DFT results

LiAgClBr in P4/mmm, no. 123, -1.2% biaxial strain in the (100) plane by DFT-PBE -> lattice constant c 5.539 Å, ρ 4.402 g cm⁻³, mean nearest-neighbour distance 2.770 Å, smallest first-neighbour distance of lithium 2.770 Å, relative change in the (100) interplanar spacing 1.386 %
Nb2CAl MAX phase by DFT-PBEsol (remark: without LO-TO splitting) -> highest phonon wavenumber at q = 0 (without LO–TO splitting) 655 cm⁻¹
TiRe in Cmmm by revTPSS -> D(E) averaged from about 0.2 eV below to about 0.2 eV above E_F 0.929 states/eV per atom, ⟨v_F⟩ 4.807 10⁵ m/s
CdMnTe2 in I-42d, no. 122 by PBE+SOC (remark: not the ground state) -> maximum site-projected spin moment 4.314 Bohr magnetons
ScAl2BN4 in Pm, on the lattice of GaAl2BN4 by DFT-PBE -> mean nearest-neighbour distance 1.728 Å, mean bond length between the Sc site and its 4 nearest neighbours 2.008 Å
In3AlO6 in R3, no. 146 by PBEsol+D3(BJ) -> calculated E_g (direct) 1.592 eV
RbNbO3 in Pm-3m by WC -> cell volume per atom 13 Å³ per atom [experiment: RbNbO3 (P-1): volume = 17.24 Å³/atom (diffraction)]
SrCaHf2O6 in Pmm2 by SevenNet-0 (machine-learned potential) -> E_form -3.4 eV/atom
Li2SbNbO6 in R-3 by DFT-PBEsol -> directionally averaged hole effective mass (harmonic mean) 2.093 m₀
Ba3ZrTi2O9 in Pmm2, no. 25, +1.12% shear strain between [100] and [010] by DFT-PBE (remark: doubtful) -> directionally averaged hole effective mass (harmonic mean) 1.373 m₀
beta-NaFeO2-type zinc germanium nitride, -3% biaxial strain in the (001) plane by DFT-PBEsol -> lattice parameter along the a axis 5.281 Å, length of lattice vector b 6.216 Å, lattice constant c 5.268 Å, ρ 6.377 g cm⁻³, mean nearest-neighbour distance 1.872 Å, smallest first-neighbour distance of germanium 1.835 Å [experiment: ZnGeN2 (Pna21): a = 5.45 Å (powder, neutron diffraction, on the paper's own axes)]
Ga2B3N3P2 in Cm, no. 8 by DFT-r2SCAN -> mean first-shell distance at the Ga site 1.953 Å